Computed values

Within HSE06, Fe2GeO4 (space group Fd-3m) (remark: without scattering by spins, k-mesh untested) is found to have a lattice thermal conductivity along a at 300 K by the Boltzmann equation in HSE06 of 11.89 W/(m K), a lattice thermal conductivity along b at 300 K by the Boltzmann equation in HSE06 of 11.89 W/(m K), a lattice thermal conductivity along c at 300 K by the Boltzmann equation in HSE06 of 10.77 W/(m K), a mean lattice thermal conductivity with one isotope of each element at 300 K by the Boltzmann equation in HSE06 of 11.61 W/(m K) and a lattice thermal conductivity in its best direction at 300 K by the Boltzmann equation in HSE06 of 11.89 W/(m K).

Within HSE06, La2S3 (space group Pnma) is found to have a lattice thermal conductivity along a at 300 K by the Boltzmann equation in HSE06 of 2.18 W/(m K), a lattice thermal conductivity along b at 300 K by the Boltzmann equation in HSE06 of 3.40 W/(m K), a lattice thermal conductivity along c at 300 K by the Boltzmann equation in HSE06 of 1.71 W/(m K), a free path beyond which half of the heat is carried at 300 K by the Boltzmann equation in HSE06 of 19.7 nm, a mean lattice thermal conductivity with one isotope of each element at 300 K by the Boltzmann equation in HSE06 of 2.44 W/(m K) and a share of the heat-carrying phonons' scattering that is by four-phonon collisions at 300 K by the Boltzmann equation in HSE06 of 4.5 %. As measured, La2S3 (phase not stated) has a thermal conductivity of 2.3 W/(m K) (293 K).

rutile germanium dioxide was studied in HSE06, where its lattice thermal conductivity along a at 300 K by the Boltzmann equation in HSE06 equals 38.25 W/(m K), its lattice thermal conductivity along b at 300 K by the Boltzmann equation in HSE06 equals 38.25 W/(m K), its lattice thermal conductivity along c at 300 K by the Boltzmann equation in HSE06 equals 62.70 W/(m K), its free path beyond which half of the heat is carried at 300 K by the Boltzmann equation in HSE06 equals 63.0 nm, its mean lattice thermal conductivity with one isotope of each element at 300 K by the Boltzmann equation in HSE06 equals 48.86 W/(m K) and its share of the heat-carrying phonons' scattering that is by four-phonon collisions at 300 K by the Boltzmann equation in HSE06 equals 2.6 %. When GeO2 (P42/mnm) is measured, the thermal conductivity is 52.9 W/(m K) (film, 1100 nm, along c, 300 K, time-domain thermoreflectance).

the copper mercury gallium sulfide CuHg₂GaS₄ (space group I4̄) was studied in HSE06, where its lattice thermal conductivity along a at 300 K by the Boltzmann equation in HSE06 equals 1.49 W/(m K), its lattice thermal conductivity along b at 300 K by the Boltzmann equation in HSE06 equals 1.49 W/(m K), its lattice thermal conductivity along c at 300 K by the Boltzmann equation in HSE06 equals 1.32 W/(m K), its free path beyond which half of the heat is carried at 300 K by the Boltzmann equation in HSE06 equals 88.9 nm, its mean lattice thermal conductivity with one isotope of each element at 300 K by the Boltzmann equation in HSE06 equals 1.44 W/(m K) and its share of the heat-carrying phonons' scattering that is by four-phonon collisions at 300 K by the Boltzmann equation in HSE06 equals 29.0 %.

nickel sulfate (NiSO₄) (space group Cmcm) was studied in HSE06 (remark: without scattering by spins), where its lattice thermal conductivity along a at 300 K by the Boltzmann equation in HSE06 equals 9.42 W/(m K), its lattice thermal conductivity along b at 300 K by the Boltzmann equation in HSE06 equals 7.66 W/(m K), its lattice thermal conductivity along c at 300 K by the Boltzmann equation in HSE06 equals 6.58 W/(m K), its mean lattice thermal conductivity with one isotope of each element at 300 K by the Boltzmann equation in HSE06 equals 8.03 W/(m K) and its lattice thermal conductivity in its best direction at 300 K by the Boltzmann equation in HSE06 equals 9.42 W/(m K).

ZnBeGe₂N₄ (space group I4̄) was studied in HSE06, where its lattice thermal conductivity along a at 300 K by the Boltzmann equation in HSE06 equals 48.50 W/(m K), its lattice thermal conductivity along b at 300 K by the Boltzmann equation in HSE06 equals 48.50 W/(m K), its lattice thermal conductivity along c at 300 K by the Boltzmann equation in HSE06 equals 59.18 W/(m K), its free path beyond which half of the heat is carried at 300 K by the Boltzmann equation in HSE06 equals 202.0 nm, its mean lattice thermal conductivity with one isotope of each element at 300 K by the Boltzmann equation in HSE06 equals 61.52 W/(m K) and its share of the heat-carrying phonons' scattering that is by four-phonon collisions at 300 K by the Boltzmann equation in HSE06 equals 2.0 %.

rhombohedral lanthanum aluminate was studied in HSE06, where its lattice thermal conductivity along a at 300 K by the Boltzmann equation in HSE06 equals 8.05 W/(m K), its lattice thermal conductivity along b at 300 K by the Boltzmann equation in HSE06 equals 8.05 W/(m K), its lattice thermal conductivity along c at 300 K by the Boltzmann equation in HSE06 equals 10.38 W/(m K), its free path beyond which half of the heat is carried at 300 K by the Boltzmann equation in HSE06 equals 3.8 nm, its mean lattice thermal conductivity with one isotope of each element at 300 K by the Boltzmann equation in HSE06 equals 8.84 W/(m K) and its share of the heat-carrying phonons' scattering that is by four-phonon collisions at 300 K by the Boltzmann equation in HSE06 equals 10.2 %. In experiments on it, the thermal conductivity is 9 W/(m K) (295 K).

Within HSE06, chalcopyrite CuBSe₂ is found to have a lattice thermal conductivity along a at 300 K by the Boltzmann equation in HSE06 of 6.22 W/(m K), a lattice thermal conductivity along b at 300 K by the Boltzmann equation in HSE06 of 6.22 W/(m K), a lattice thermal conductivity along c at 300 K by the Boltzmann equation in HSE06 of 7.06 W/(m K), a free path beyond which half of the heat is carried at 300 K by the Boltzmann equation in HSE06 of 101.3 nm, a mean lattice thermal conductivity with one isotope of each element at 300 K by the Boltzmann equation in HSE06 of 6.77 W/(m K) and a share of the heat-carrying phonons' scattering that is by four-phonon collisions in HSE06 at 300 K of 6.7 %.

ordered Mg₀.₇₅Hg₀.₂₅Te (space group P4̄3m) was studied in HSE06, where its lattice thermal conductivity along a at 300 K by the Boltzmann equation in HSE06 equals 3.06 W/(m K), its lattice thermal conductivity along b at 300 K by the Boltzmann equation in HSE06 equals 3.06 W/(m K), its lattice thermal conductivity along c at 300 K by the Boltzmann equation in HSE06 equals 3.06 W/(m K), its free path beyond which half of the heat is carried at 300 K by the Boltzmann equation in HSE06 equals 50.8 nm, its mean lattice thermal conductivity with one isotope of each element at 300 K by the Boltzmann equation in HSE06 equals 3.12 W/(m K) and its share of the heat-carrying phonons' scattering that is by four-phonon collisions at 300 K by the Boltzmann equation in HSE06 equals 21.5 %.

the hafnium tin oxide HfSnO₄ (space group Cmmm) was studied in HSE06, where its lattice thermal conductivity along a at 300 K by the Boltzmann equation in HSE06 equals 28.09 W/(m K), its lattice thermal conductivity along b at 300 K by the Boltzmann equation in HSE06 equals 25.51 W/(m K), its lattice thermal conductivity along c at 300 K by the Boltzmann equation in HSE06 equals 47.83 W/(m K), its free path beyond which half of the heat is carried at 300 K by the Boltzmann equation in HSE06 equals 77.7 nm, its mean lattice thermal conductivity with one isotope of each element at 300 K by the Boltzmann equation in HSE06 equals 34.45 W/(m K) and its share of the heat-carrying phonons' scattering that is by four-phonon collisions at 300 K by the Boltzmann equation in HSE06 equals 3.5 %.

Within HSE06, the mercury beryllium sulfide Hg₃BeS₄ (space group I4̄2m) is found to have a lattice thermal conductivity along a at 300 K by the Boltzmann equation in HSE06 of 1.25 W/(m K), a lattice thermal conductivity along b at 300 K by the Boltzmann equation in HSE06 of 1.25 W/(m K), a lattice thermal conductivity along c at 300 K by the Boltzmann equation in HSE06 of 1.08 W/(m K), a free path beyond which half of the heat is carried at 300 K by the Boltzmann equation in HSE06 of 62.3 nm, a mean lattice thermal conductivity with one isotope of each element at 300 K by the Boltzmann equation in HSE06 of 1.20 W/(m K) and a share of the heat-carrying phonons' scattering that is by four-phonon collisions at 300 K by the Boltzmann equation in HSE06 of 28.5 %.

Within HSE06, magnesium germanium phosphide (MgGeP₂) (space group I4̄2d) is found to have a lattice thermal conductivity along a at 300 K by the Boltzmann equation in HSE06 of 23.21 W/(m K), a lattice thermal conductivity along b at 300 K by the Boltzmann equation in HSE06 of 23.21 W/(m K), a lattice thermal conductivity along c at 300 K by the Boltzmann equation in HSE06 of 26.38 W/(m K), a free path beyond which half of the heat is carried at 300 K by the Boltzmann equation in HSE06 of 208.5 nm, a mean lattice thermal conductivity with one isotope of each element at 300 K by the Boltzmann equation in HSE06 of 25.61 W/(m K) and a share of the heat-carrying phonons' scattering that is by four-phonon collisions at 300 K by the Boltzmann equation in HSE06 of 6.3 %.

Within HSE06, SrB2O4 (space group Pbcn) is found to have a lattice thermal conductivity along a at 300 K by the Boltzmann equation in HSE06 of 2.31 W/(m K), a lattice thermal conductivity along b at 300 K by the Boltzmann equation in HSE06 of 9.56 W/(m K), a lattice thermal conductivity along c at 300 K by the Boltzmann equation in HSE06 of 2.16 W/(m K), a free path beyond which half of the heat is carried at 300 K by the Boltzmann equation in HSE06 of 7.0 nm, a mean lattice thermal conductivity with one isotope of each element at 300 K by the Boltzmann equation in HSE06 of 4.97 W/(m K) and a share of the heat-carrying phonons' scattering that is by four-phonon collisions at 300 K by the Boltzmann equation in HSE06 of 21.2 %.

Tl2TiO3 (space group Pnma) was studied in HSE06, where its lattice thermal conductivity along a at 300 K by the Boltzmann equation in HSE06 equals 0.73 W/(m K), its lattice thermal conductivity along b at 300 K by the Boltzmann equation in HSE06 equals 1.47 W/(m K), its lattice thermal conductivity along c at 300 K by the Boltzmann equation in HSE06 equals 0.77 W/(m K), its free path beyond which half of the heat is carried at 300 K by the Boltzmann equation in HSE06 equals 2.6 nm, its mean lattice thermal conductivity with one isotope of each element at 300 K by the Boltzmann equation in HSE06 equals 0.99 W/(m K) and its share of the heat-carrying phonons' scattering that is by four-phonon collisions at 300 K by the Boltzmann equation in HSE06 equals 22.1 %.

the copper cadmium oxide Cu₂CdO₄ (space group I4₁/a) was studied in HSE06, where its lattice thermal conductivity along a at 300 K by the Boltzmann equation in HSE06 equals 6.14 W/(m K), its lattice thermal conductivity along b at 300 K by the Boltzmann equation in HSE06 equals 6.14 W/(m K), its lattice thermal conductivity along c at 300 K by the Boltzmann equation in HSE06 equals 8.95 W/(m K), its free path beyond which half of the heat is carried at 300 K by the Boltzmann equation in HSE06 equals 32.3 nm, its mean lattice thermal conductivity with one isotope of each element at 300 K by the Boltzmann equation in HSE06 equals 7.16 W/(m K) and its share of the heat-carrying phonons' scattering that is by four-phonon collisions at 300 K by the Boltzmann equation in HSE06 equals 7.0 %.

CuInSeS (space group I2₁2₁2₁) was studied in HSE06, where its lattice thermal conductivity along a at 300 K by the Boltzmann equation in HSE06 equals 5.86 W/(m K), its lattice thermal conductivity along b at 300 K by the Boltzmann equation in HSE06 equals 5.49 W/(m K), its lattice thermal conductivity along c at 300 K by the Boltzmann equation in HSE06 equals 5.61 W/(m K), its free path beyond which half of the heat is carried at 300 K by the Boltzmann equation in HSE06 equals 203.3 nm, its mean lattice thermal conductivity with one isotope of each element at 300 K by the Boltzmann equation in HSE06 equals 5.68 W/(m K) and its share of the heat-carrying phonons' scattering that is by four-phonon collisions at 300 K by the Boltzmann equation in HSE06 equals 16.7 %.

Within HSE06, SnPN3 (space group P21) is found to have a lattice thermal conductivity along a at 300 K by the Boltzmann equation in HSE06 of 11.32 W/(m K), a lattice thermal conductivity along b at 300 K by the Boltzmann equation in HSE06 of 15.71 W/(m K), a lattice thermal conductivity along c at 300 K by the Boltzmann equation in HSE06 of 12.05 W/(m K), a free path beyond which half of the heat is carried at 300 K by the Boltzmann equation in HSE06 of 175.2 nm, a mean lattice thermal conductivity with one isotope of each element at 300 K by the Boltzmann equation in HSE06 of 13.72 W/(m K) and a share of the heat-carrying phonons' scattering that is by four-phonon collisions at 300 K by the Boltzmann equation in HSE06 of 9.2 %.

aluminum tetraoxycarbide (Al₄CO₄) (space group Cmc2₁) was studied in HSE06, where its lattice thermal conductivity along a at 300 K by the Boltzmann equation in HSE06 equals 60.58 W/(m K), its lattice thermal conductivity along b at 300 K by the Boltzmann equation in HSE06 equals 37.91 W/(m K), its lattice thermal conductivity along c at 300 K by the Boltzmann equation in HSE06 equals 47.16 W/(m K), its free path beyond which half of the heat is carried at 300 K by the Boltzmann equation in HSE06 equals 204.1 nm, its mean lattice thermal conductivity with one isotope of each element at 300 K by the Boltzmann equation in HSE06 equals 48.64 W/(m K) and its share of the heat-carrying phonons' scattering that is by four-phonon collisions at 300 K by the Boltzmann equation in HSE06 equals 3.2 %.

the gadolinium titanium oxide Gd₂TiO₅ (space group Pnma) was studied in HSE06 (remark: without scattering by spins), where its lattice thermal conductivity along a at 300 K by the Boltzmann equation in HSE06 equals 4.86 W/(m K), its lattice thermal conductivity along b at 300 K by the Boltzmann equation in HSE06 equals 8.58 W/(m K), its lattice thermal conductivity along c at 300 K by the Boltzmann equation in HSE06 equals 5.20 W/(m K), its mean lattice thermal conductivity with one isotope of each element at 300 K by the Boltzmann equation in HSE06 equals 6.25 W/(m K) and its lattice thermal conductivity in its best direction at 300 K by the Boltzmann equation in HSE06 equals 8.58 W/(m K).

the magnesium zirconium nitride MgZrN₂ (space group R3̄m) was studied in HSE06, where its lattice thermal conductivity along a at 300 K by the Boltzmann equation in HSE06 equals 19.39 W/(m K), its lattice thermal conductivity along b at 300 K by the Boltzmann equation in HSE06 equals 19.39 W/(m K), its lattice thermal conductivity along c at 300 K by the Boltzmann equation in HSE06 equals 10.94 W/(m K), its free path beyond which half of the heat is carried at 300 K by the Boltzmann equation in HSE06 equals 35.4 nm, its mean lattice thermal conductivity with one isotope of each element at 300 K by the Boltzmann equation in HSE06 equals 17.15 W/(m K) and its share of the heat-carrying phonons' scattering that is by four-phonon collisions at 300 K by the Boltzmann equation in HSE06 equals 5.9 %.

Within HSE06, Al2GeTe (space group I-42d) is found to have a lattice thermal conductivity along a at 300 K by the Boltzmann equation in HSE06 of 23.01 W/(m K), a lattice thermal conductivity along b at 300 K by the Boltzmann equation in HSE06 of 23.01 W/(m K), a lattice thermal conductivity along c at 300 K by the Boltzmann equation in HSE06 of 21.37 W/(m K), a free path beyond which half of the heat is carried at 300 K by the Boltzmann equation in HSE06 of 377.3 nm, a mean lattice thermal conductivity with one isotope of each element at 300 K by the Boltzmann equation in HSE06 of 23.68 W/(m K) and a share of the heat-carrying phonons' scattering that is by four-phonon collisions at 300 K by the Boltzmann equation in HSE06 of 9.2 %.

Ca4Sb2Te (space group I-42d) was studied in HSE06, where its lattice thermal conductivity along a at 300 K by the Boltzmann equation in HSE06 equals 1.44 W/(m K), its lattice thermal conductivity along b at 300 K by the Boltzmann equation in HSE06 equals 1.44 W/(m K), its lattice thermal conductivity along c at 300 K by the Boltzmann equation in HSE06 equals 1.64 W/(m K), its free path beyond which half of the heat is carried at 300 K by the Boltzmann equation in HSE06 equals 18.5 nm, its mean lattice thermal conductivity with one isotope of each element at 300 K by the Boltzmann equation in HSE06 equals 1.52 W/(m K) and its share of the heat-carrying phonons' scattering that is by four-phonon collisions at 300 K by the Boltzmann equation in HSE06 equals 6.2 %.

the lead indium oxide PbIn₂O₅ (space group Cmcm) was studied in HSE06, where its lattice thermal conductivity along a at 300 K by the Boltzmann equation in HSE06 equals 6.23 W/(m K), its lattice thermal conductivity along b at 300 K by the Boltzmann equation in HSE06 equals 4.81 W/(m K), its lattice thermal conductivity along c at 300 K by the Boltzmann equation in HSE06 equals 6.42 W/(m K), its free path beyond which half of the heat is carried at 300 K by the Boltzmann equation in HSE06 equals 39.9 nm, its mean lattice thermal conductivity with one isotope of each element at 300 K by the Boltzmann equation in HSE06 equals 5.83 W/(m K) and its share of the heat-carrying phonons' scattering that is by four-phonon collisions at 300 K by the Boltzmann equation in HSE06 equals 11.5 %.

Within HSE06, wakefieldite (yttrium orthovanadate) is found to have a lattice thermal conductivity along a at 300 K by the Boltzmann equation in HSE06 of 7.68 W/(m K), a lattice thermal conductivity along b at 300 K by the Boltzmann equation in HSE06 of 7.68 W/(m K), a lattice thermal conductivity along c at 300 K by the Boltzmann equation in HSE06 of 11.37 W/(m K), a free path beyond which half of the heat is carried at 300 K by the Boltzmann equation in HSE06 of 22.1 nm, a mean lattice thermal conductivity with one isotope of each element at 300 K by the Boltzmann equation in HSE06 of 8.92 W/(m K) and a share of the heat-carrying phonons' scattering that is by four-phonon collisions at 300 K by the Boltzmann equation in HSE06 of 7.0 %. When it is measured, the thermal conductivity is 8.9 W/(m K) (in the basal plane, 295 K, quasi-one-dimensional flash method) and the thermal conductivity is 9.5 W/(m K) (single crystal, along c, undoped, approximate literature average).

stannite CuZn₂GaSe₄ (space group I4̄2m) was studied in HSE06, where its lattice thermal conductivity along a at 300 K by the Boltzmann equation in HSE06 equals 8.12 W/(m K), its lattice thermal conductivity along b at 300 K by the Boltzmann equation in HSE06 equals 8.12 W/(m K), its lattice thermal conductivity along c at 300 K by the Boltzmann equation in HSE06 equals 9.26 W/(m K), its free path beyond which half of the heat is carried at 300 K by the Boltzmann equation in HSE06 equals 133.6 nm, its mean lattice thermal conductivity with one isotope of each element at 300 K by the Boltzmann equation in HSE06 equals 8.63 W/(m K) and its share of the heat-carrying phonons' scattering that is by four-phonon collisions in HSE06 at 300 K equals 12.9 %.

zircon-type scandium arsenate (space group I4₁/amd) was studied in HSE06, where its lattice thermal conductivity along a at 300 K by the Boltzmann equation in HSE06 equals 8.19 W/(m K), its lattice thermal conductivity along b at 300 K by the Boltzmann equation in HSE06 equals 8.19 W/(m K), its lattice thermal conductivity along c at 300 K by the Boltzmann equation in HSE06 equals 9.93 W/(m K), its free path beyond which half of the heat is carried at 300 K by the Boltzmann equation in HSE06 equals 21.8 nm, its mean lattice thermal conductivity with one isotope of each element at 300 K by the Boltzmann equation in HSE06 equals 8.78 W/(m K) and its share of the heat-carrying phonons' scattering that is by four-phonon collisions at 300 K by the Boltzmann equation in HSE06 equals 7.0 %.

Within HSE06, LiMgBN₂ (space group I4̄m2) is found to have a lattice thermal conductivity along a at 300 K by the Boltzmann equation in HSE06 of 34.94 W/(m K), a lattice thermal conductivity along b at 300 K by the Boltzmann equation in HSE06 of 34.94 W/(m K), a lattice thermal conductivity along c at 300 K by the Boltzmann equation in HSE06 of 28.78 W/(m K), a free path beyond which half of the heat is carried at 300 K by the Boltzmann equation in HSE06 of 83.7 nm, a mean lattice thermal conductivity with one isotope of each element at 300 K by the Boltzmann equation in HSE06 of 33.83 W/(m K) and a share of the heat-carrying phonons' scattering that is by four-phonon collisions at 300 K by the Boltzmann equation in HSE06 of 11.1 %.

Within HSE06, ordered Mg₀.₇₅Zn₀.₂₅S (space group P4̄3m) is found to have a lattice thermal conductivity along a at 300 K by the Boltzmann equation in HSE06 of 17.81 W/(m K), a lattice thermal conductivity along b at 300 K by the Boltzmann equation in HSE06 of 17.81 W/(m K), a lattice thermal conductivity along c at 300 K by the Boltzmann equation in HSE06 of 17.81 W/(m K), a free path beyond which half of the heat is carried at 300 K by the Boltzmann equation in HSE06 of 73.2 nm, a mean lattice thermal conductivity with one isotope of each element at 300 K by the Boltzmann equation in HSE06 of 18.76 W/(m K) and a share of the heat-carrying phonons' scattering that is by four-phonon collisions at 300 K by the Boltzmann equation in HSE06 of 8.9 %.

the barium magnesium chromium fluoride BaMgCrF₇ (space group P2₁/c) was studied in HSE06 (remark: without scattering by spins), where its lattice thermal conductivity along a at 300 K by the Boltzmann equation in HSE06 equals 1.58 W/(m K), its lattice thermal conductivity along b at 300 K by the Boltzmann equation in HSE06 equals 1.75 W/(m K), its lattice thermal conductivity along c at 300 K by the Boltzmann equation in HSE06 equals 2.05 W/(m K), its mean lattice thermal conductivity with one isotope of each element at 300 K by the Boltzmann equation in HSE06 equals 1.80 W/(m K) and its lattice thermal conductivity in its best direction at 300 K by the Boltzmann equation in HSE06 equals 2.08 W/(m K).

Ti₃GeO₈ (space group C222) was studied in HSE06, where its lattice thermal conductivity along a at 300 K by the Boltzmann equation in HSE06 equals 13.18 W/(m K), its lattice thermal conductivity along b at 300 K by the Boltzmann equation in HSE06 equals 9.39 W/(m K), its lattice thermal conductivity along c at 300 K by the Boltzmann equation in HSE06 equals 13.10 W/(m K), its free path beyond which half of the heat is carried at 300 K by the Boltzmann equation in HSE06 equals 39.9 nm, its mean lattice thermal conductivity with one isotope of each element at 300 K by the Boltzmann equation in HSE06 equals 11.97 W/(m K) and its share of the heat-carrying phonons' scattering that is by four-phonon collisions at 300 K by the Boltzmann equation in HSE06 equals 6.1 %.

La2SnTe (space group C2/c) was studied in HSE06 (remark: without scattering by electrons; metallic, and in good metals electrons carry most of the heat; the lattice part leaves out scattering by electrons, so may be too high), where its lattice thermal conductivity along a at 300 K by the Boltzmann equation in HSE06 equals 13.86 W/(m K), its lattice thermal conductivity along b at 300 K by the Boltzmann equation in HSE06 equals 12.14 W/(m K), its lattice thermal conductivity along c at 300 K by the Boltzmann equation in HSE06 equals 13.94 W/(m K), its mean lattice thermal conductivity with one isotope of each element at 300 K by the Boltzmann equation in HSE06 equals 13.69 W/(m K) and its lattice thermal conductivity in its best direction at 300 K by the Boltzmann equation in HSE06 equals 14.03 W/(m K).

Within HSE06, In2AsP (space group P-4m2) is found to have a lattice thermal conductivity along a at 300 K by the Boltzmann equation in HSE06 of 49.05 W/(m K), a lattice thermal conductivity along b at 300 K by the Boltzmann equation in HSE06 of 49.05 W/(m K), a lattice thermal conductivity along c at 300 K by the Boltzmann equation in HSE06 of 45.87 W/(m K), a free path beyond which half of the heat is carried at 300 K by the Boltzmann equation in HSE06 of 1413.2 nm, a mean lattice thermal conductivity with one isotope of each element at 300 K by the Boltzmann equation in HSE06 of 48.13 W/(m K) and a share of the heat-carrying phonons' scattering that is by four-phonon collisions at 300 K by the Boltzmann equation in HSE06 of 27.9 %.